crystal, space group, system, theory, remark, result, measured
La-Ni-In compound LaNiIn3, I-4m2, -, SevenNet-l3i5 (machine-learned potential), -, enthalpy of formation -0.24 eV atom⁻¹, -
Hf-Ir-Zn-Ga compound Hf3Ir6Zn2Ga, Immm, -, OFR2, -, DOS within ~0.4 eV of EF 0.281 states/eV per atom, -
PdF3, R-3c, -, TASK, -, DOS within ~0.2 eV of EF 0.579 states/eV per atom, -
LaCu2InO4, P-3m1, -3% biaxial strain in the (0001) plane, DFT-PBEsol, -, lowest ω_opt(Γ) (< 0 if imaginary) 30.61 1/cm, -
Au2HgSiSSe3, Cm, -, DFT (r2SCAN), -, lowest ω_opt(Γ) (< 0 if imaginary) 17.45 1/cm, -
Bi3SbSeTe5, Cm, -, r²SCAN+D3(BJ), -, enthalpy of formation -0.26 eV atom⁻¹, -
Ca2SnSe2S, Imm2, +1.5% (001) biaxial strain, DFT (LDA), -, strain energy Es 3.903 meV atom⁻¹; ⟨σ∥⟩ (tension positive) 1.675 GPa, -
Na2NiO2, P-3m1, -, DFT (r2SCAN), without LO-TO splitting, highest phonon wavenumber at q = 0 (without LO–TO splitting) 450 1/cm, -
strontium palladium hydride (SrPdH6), R-3m, -, DFT-PBEsol, -, C13 22.10 GPa; C33 62.82 GPa; C44 24.97 GPa; Poisson's ratio (Voigt–Reuss–Hill average) 0.226; polycrystalline longitudinal sound velocity 4.122 km/s; transverse elastic wave velocity in the polycrystal 2.453 km/s, -
rubidium palladium fluoride (Rb2PdF5), P4/mmm, -, DFT (r2SCAN), -, DOS within ~0.2 eV of EF 0.068 states/eV per atom, -
fluorite-type AuIn2, -, -, r²SCAN-L, -, volume 24.6 Å3/atom, volume 22.91 Å³/atom (diffraction)
Mg2SiO4, P-3m1, uniaxial strain ∥ [1-100]: -2.4%, DFT-PBEsol, -, "strain energy Es 2.773 meV atom⁻¹; σ (uniaxial, tension positive) -3.636 GPa", -
Fr2Se2S, Cmc2_1, -, DFT (r2SCAN), -, ρ_calc 5.175 g/cm³; mean nearest-neighbour (NN) spacing 2.780 angstrom; lattice parameter a 8.028 angstrom; unit-cell parameter b 12.15 angstrom; c 8.368 angstrom; mean nearest-neighbor distance dNN(Se) 2.245 angstrom, -
zinc mercury sulfide (ZnHg3S4), Amm2, -, DFT (r2SCAN), -, ρ_calc 6.804 g/cm³; mean nearest-neighbour (NN) spacing 2.452 angstrom; lattice parameter a 4.073 angstrom; unit-cell parameter b 8.197 angstrom; c 11.63 angstrom; average distance from the S site to its 4 nearest neighbors 2.511 angstrom, -
platinum telluride (PtTe), R-3m, -0.8% (0001) biaxial strain, optB88-vdW, -, DOS within ~0.2 eV of EF 0.523 states/eV per atom; mean carrier speed at the Fermi energy 7.003 10⁵ m/s; strain energy Es 1.174 meV atom⁻¹; ⟨σ∥⟩ (tension positive) -1.088 GPa, -
Mo-Cr-Fe compound Mo2Cr3Fe, R-3m, -, DFT (LDA), -, volume 12.1 Å3/atom, -